1. RbCs5Br6 (No. 164): SevenNet-0 (machine-learned potential) lowest ω_opt(Γ) (< 0 if imaginary) 17.71 cm-1
2. indium mononitride: PET-OMAD-S+D3(BJ) (machine-learned potential) formation enthalpy -0.1 eV/atom [experiment: formation enthalpy -4.6 kcal/mol (wurtzite, 298 K)]
3. PNiSe3 (No. 12), at 4.5 GPa: rVV10 DOS within ~0.2 eV of EF 0.688 states/eV per atom
4. C40 moly disilicide: SCAN cell volume per atom 13 Å³ per atom [experiment: MoSi2 (I4/mmm): volume 13.42 Å³/atom (diffraction)]
5. SnSi2Ge3 (Cm), Cm order with 50% unlike pairs: PET-MAD-S 1.6 (machine-learned potential) energy relative to the Cm ordering with 44% unlike pairs -12.21 meV atom⁻¹
6. Cd2SSe (P3m1), -1% biaxial strain in the (0001) plane: PBE+D4 directional harmonic mean hole mass ⟨1/mh*⟩⁻¹ 0.252 m_e, energy relative to the unstrained structure 1.429 meV atom⁻¹, average of the two in-plane principal stresses (tension taken as positive) -0.874 GPa
7. Hg6SSe4Te (No. 156): Stillinger-Weber (force field) (remark: without LO-TO splitting) highest optical phonon frequency at Γ 331 cm-1
8. stannite-type SnHgCu2Se4, +4.5% uniaxial strain along [001], other dimensions held: GGA-PBEsol energy relative to the unstrained structure 10.76 meV atom⁻¹
9. ZnCNi3 (No. 221), +3% biaxial strain in the (001) plane, other dimensions held: LDA calculated energy gap 0.0 eV
10. orthorhombic sodium metatantalate (No. 62): GGA-PBEsol a-axis lattice constant 5.532 Å, cell length b 7.788 Å, unit-cell parameter c 5.471 Å, density 7.099 g/cm3, mean NN distance 2.066 Å [experiment: a = 3.881 Å (perovskite, pseudocubic one-formula cell, on the paper's own axes), density 7.127 g/cm³ (single crystal)]
11. perovskite-type Mn4C (Pm-3m), on the lattice of Mn4N: GGA-PBE (remark: doubtful) DOS within ~0.2 eV of EF 0.767 states/eV per atom, spin polarization near the Fermi level 44.05 %, G_VRH 159.0 GPa, E_VRH 387.0 GPa, C11 522.5 GPa, C12 80.74 GPa
12. titanium orthosilicate (No. 5), +1% biaxial strain in the (010) plane: WC (remark: doubtful) directional harmonic mean hole mass ⟨1/mh*⟩⁻¹ 1.957 m_e
13. ZrCrAgSe4 (No. 10): GGA-PBE a-axis lattice constant 6.424 Å, cell length b 3.764 Å, unit-cell parameter c 6.813 Å, density 5.716 g/cm3, mean NN distance 2.630 Å, β (conventional cell) 91.13 deg
14. Sn2Zn2Ti2Zr (No. 69), -3% biaxial strain in the (010) plane, other dimensions held: LDA energy relative to the unstrained structure 32.75 meV atom⁻¹, average of the two in-plane principal stresses (tension taken as positive) -10.85 GPa
15. AgKGeS3 (No. 4): PBE+D3(BJ) calculated energy gap 1.9 eV
16. Zn5Se2Te3 (R3m): GGA-PBEsol calculated lowest direct bandgap 0.407 eV